ordered Cs0.5Na1.5S (C2/m, No. 12) / PBEsol+D3(BJ) / CBM effective mass: 0.30 m_0
Si2O3H2 (R-3), +2.4% uniaxial strain along [0001] / r²SCAN+D3(BJ) / CBM effective mass: 1.44 m_0
SnGeSi2O8 (P3, No. 143), P = 8 GPa / DFT-PBEsol / CBM effective mass: 0.50 m_0
GeZr2TiO8 (Pmm2), on the lattice of HfZr2TiO8 / DFT (LDA) / CBM effective mass: 0.53 m_0
Cd2Bi2S4IBr (Cm, No. 8), biaxially strained by +2.4% in the (001) plane / DFT-PBEsol / CBM effective mass: 0.29 m_0
cubic PbZrO3 / DFT-r2SCAN / CBM effective mass: 0.29 m_0
PbZrO2I2 (P4mm, No. 99) / PBE+D3(BJ) / CBM effective mass: 0.86 m_0
Lu2Se3 (R-3c, No. 167), lattice fixed to that of Lu2S3 / DFT-PBEsol / CBM effective mass: 0.54 m_0
2H-CuScO2 / DFT-PBEsol / CBM effective mass: 1.02 m_0
InGa4AlN6 (Cm) / MS2 / CBM effective mass: 0.16 m_0
ZrHf2N4 (R3m, No. 160) / rev-vdW-DF2 / CBM effective mass: 0.26 m_0
defect chalcopyrite CdGa2Se4 (I-4), +3% biaxial strain in the (001) plane / DFT-r2SCAN / CBM effective mass: 0.17 m_0 [measured: unstrained CdGa2Se4 (I-4): electron mass 0.14 m_e (single crystal, 13 K, analysis of measured exciton spectra)]